Experimentally, LiB3O5 (orthorhombic, Pna21) has a refractive index of 1.591 (single crystal, at 1064 nm, middle principal value) and a size of the birefringence of 0.046 (single crystal, at 532 nm). lithium triborate (LiB₃O₅) in Pna2₁, No. 33 (gap: HSE06, wavelength: 589, thickness: 500) was studied in r2SCAN with independent particles and HSE06's gap, at long wavelengths, where its long-wavelength refractive index (IPA) equals 1.65 and its zero-frequency birefringence at the independent-particle level equals 0.005.
KLiSi2O5 in Cm was studied in HSE06, where its calculated minimum vertical gap between the valence and conduction bands equals 6.03 eV.
Within HSE06, V₂CAs₂ in R3̄m, No. 166 is found to have a calculated band gap of 0.0 eV.
Within r²SCAN, LiMgIrSb in F-43m is found to have an incompressibility of 112 GPa.
Within HSE06, NaPbNbTcO₆ in Cm, No. 8 is found to have a formation energy per atom of -2.0 eV per atom.
Experiment gives CaCu3Ti4O12 (Im-3) a volume of 10.15 Å³/atom (diffraction). Within r²SCAN, calcium copper titanate (CaCu₃Ti₄O₁₂) in Im3̄, No. 204 is found to have a volume per atom of 10 Å3/atom.
When RbScS2 (R-3m) is measured, the volume is 23.98 Å³/atom (293 K, diffraction). RbScS2 in R-3m was studied in r2SCAN+rVV10, where its volume per atom equals 24 Å3/atom.
Tl(PF₆)Ar₂ in Fm3̄m, No. 225 was studied in DD-RSH-CAM with spin-orbit coupling, where its calculated band gap equals 9.9 eV.
Within PBEsol with ACBN0's U's, pyrochlore Tl₂Mn₂O₇ is found to have an average ACBN0 Hubbard U on the p orbitals of the most electronegative anion of 6.8 eV.
chromium niobium vanadium oxide (CrNbVO₆) in C2, No. 5 was studied in r2SCAN+rVV10, where its formation energy per atom equals -2.6 eV per atom.
AlOBr in Pmmn was studied in HSE06+D3, where its formation energy per atom equals -2.3 eV per atom.
Within PBEsol+U+V, MnFe2O3(OH)3 in Pmn21 (element: Mn) is found to have a mean U_LR of 7.16 eV, a mean linear-response V (metal–ligand) of 1.02 eV and a d character of the VBM (PBEsol+U+V) of 25 %.
Zr₆FeAl₂ intermetallic in P6̄2m, No. 189 (no spin) was studied in r²SCAN, where its shear modulus μ equals 50.7 GPa and its modulus of elasticity in tension equals 131 GPa.
Within HSE06, potassium dysprosium oxide (KDyO₂) in R3̄m, No. 166 (remark: 4f moments left out) is found to have a magnetization M of 0.0 μB per atom.
Within r2SCAN+D4, SbBO₃ in R3c, No. 161 is found to have a ρ_calc of 4.65 g/cm³ and a formation energy ΔE_cp relative to the most competing phases of 79 meV/atom.
Within r²SCAN, Mn₄FeIr intermetallic in P1̄, No. 2 (remark: the magnetic order is undecided) is found to have a magnetization M of 0.0 μB per atom.